Simulation summary

- tetragonal Hf3 Li1 Rh4 in P4/mmm: DFT (r2SCAN) volume 16.2 Å³ per atom
- monoclinic Ga2 Ge2 O8 Sr1 in P2_1/c: hybrid DFT (HSE06) volume 14.9 Å³ per atom [observed: volume 14.68 Å³/atom (diffraction)]
- rhombohedral Al3 Zn1 Zr2(11-23) surface in R-3m: DFT (r2SCAN) E_surf 1.86 J m⁻²
- CaCu5-type YFe5 in P6/mmm, (10-10) surface: DFT (r2SCAN) (remark: on the YFe side of (10−10), next to Fe) r²SCAN barrier height ΔE‡ for dissociating adsorbed CH4 0.91 eV, r2SCAN CH4(g) dissociative chemisorption barrier 0.796 eV, r2SCAN transition-state energy for CH4 dissociation 0.80 eV
- monoclinic Al1 Ba1 Ga1 O4 in C2: hybrid DFT (HSE06) calculated minimum direct band gap 5.35 eV, calculated energy gap including spin-orbit interaction 5.35 eV
- zircon-type ScAsO4 in I4_1/amd: HSE06 with spin-orbit coupling where it matters, at 300 K n-type DOS effective mass m_d* at the HSE06 level 0.54 m_0
- rhombohedral Br1 Ir2 La4 in R-3m: r²SCAN+rVV10 ρ 7.66 g/cm3, ΔE vs. competing phases 27 meV per atom, crystal binding energy relative to isolated atoms 5.83 eV/atom, density of states at the Fermi level 0.59 per eV per atom
- orthorhombic Mg1 S3 Zn2 in Cmc2_1, interstitial fluorine (F(i)): the study of a defect (r²SCAN, against HSE06's band edges, with one trapped carrier's self-interaction removed) E_form (mid-gap Fermi level, growth conditions favoring the defect) 1.49 eV, interstitial formation energy at mid-gap (elemental reference) -2.59 eV
- MgMoN2 in P63/mmc, (10-13) surface: DFT (PBEsol) E_surf 2.80 J m⁻²
- cubic B6 Y1(111) surface in Pm-3m: DFT (r2SCAN) E_surf 1.42 J m⁻²
- orthorhombic La2 Rh1 Si1 in Amm2: r²SCAN+rVV10 magnetic moment per atom 0.00 μB/atom
- MgHg2Se2S in Cmc21: DFT (r2SCAN) volume 27.1 Å³ per atom
- rhombohedral Bi2 Mn1 Te4 in R-3m: r²SCAN+rVV10 volume 31.9 Å³ per atom [observed: volume 31.69 Å³/atom (diffraction)]
- orthorhombic Al1 La1 O4 Ra1 in P2_12_12_1: r²SCAN+U, at the ground state's structure estimated depth of the Ce³⁺ 5d level below the conduction band edge 0.79 eV
- orthorhombic Cs1 Sm1 Te3 Zn1(130) surface in Cmcm: r²SCAN+rVV10 E_surf 0.36 J m⁻²
- tetragonal Cd2 Cu1 In1 S4 in I-4: hybrid DFT (HSE06) calculated energy band gap 1.49 eV
- monoclinic Cu2 Te3 Ti1(20-1) surface in C2/m: DFT (r2SCAN) ionisation energy 4.86 eV
- Sr3CaHf4O12 in Pm, (100) surface: DFT (r2SCAN) E_surf 1.43 J m⁻²
- PdIn2 in Fm-3m, (111) surface: r²SCAN+rVV10 E_surf 1.02 J m⁻²
- TaNbAl6 in P4/mmm, (112) surface: DFT (r2SCAN) E_surf 1.82 J m⁻²
- Hf24PbSi15 in Imm2: DFT (r2SCAN) ρ 11.17 g/cm3, ΔE vs. competing phases 34 meV per atom, crystal binding energy relative to isolated atoms 6.41 eV/atom, density of states at the Fermi level 0.61 per eV per atom
- CeTi4N6 in Cmcm: DFT (r2SCAN) volume 10.6 Å³ per atom
- zircon-type TmVO4: DFT (r2SCAN) (remark: 4f moments left out) magnetic moment per atom 0.00 μB/atom
- monoclinic As1 N1 Sr2 Zn1 in P2_1/m: r²SCAN+rVV10 shear modulus 37 GPa, Young's modulus (Y) 91 GPa
- calcium ferrite-type NaScTiO4: r²SCAN+rVV10 volume 11.0 Å³ per atom
- Pd5TlAs in P4/mmm, (112) surface: DFT (r2SCAN) E_surf 1.17 J m⁻²
- trigonal Ge1 Pb2 Se2 Te1 in P3m1: HSE06 with spin-orbit coupling where it matters, averaged at 300 K, over all directions average hole effective mass (HSE06) 0.23 m_0
- monoclinic Rh7 Si4 Zr3(112) surface in C2/m: DFT (r2SCAN) *H2O adsorption energy ΔE from r2SCAN -0.99 eV, *NH3 adsorption energy ΔE from r2SCAN -1.31 eV, H2O adsorption energy minus NH3 adsorption energy with the r2SCAN meta-GGA functional 0.314 eV
- Zr3BiTe in P4/nmm: r²SCAN+rVV10 weighted surface energy of the Wulff shape 0.48 J m⁻², area fraction of the dominant facet family in the Wulff shape 67 %, Wulff shape flatness 4.545, elongation of the equilibrium morphology 1, Wulff crystal sphericity 0.64, formation energy of a 5 nm nanoparticle -0.411 eV/atom
- tetragonal Au1 Ni1 Zr1 in I4mm: DFT (r2SCAN) enthalpy of formation -0.52 eV/atom
- tetragonal K3 O8 Ta1 in I-42m: DFT (r2SCAN) magnetic moment per atom 0.00 μB/atom
- cubic Ca6 O8 Si1 in Fm-3m: r²SCAN+U, scaled to measurement r²SCAN+U emission energy E_em of Mn²⁺ 1.86 eV